* Fe2Nb2O7 (space group C2/m): HSE06 hybrid DFT largest spin moment on one atom 3.719 μB
* Ca4 Fe1 O5 (100) (space group I4/m, #87), slab thickness = 14.7 Å: HSE06 hybrid DFT largest spin moment on one atom 3.565 μB
* Co-åkermanite (Ca2CoSi2O7): Hartree-Fock largest spin moment on one atom 2.798 μB; vs experiment: ordered moment 3.1 μB (for Co, give or take 0.2, at 2 K, by neutron diffraction, on a single crystal)
* Cl6 Cs2 Mn1 (110) (space group Fm-3m, #225), slab thickness = 3.6 Å: WC largest spin moment on one atom 2.926 μB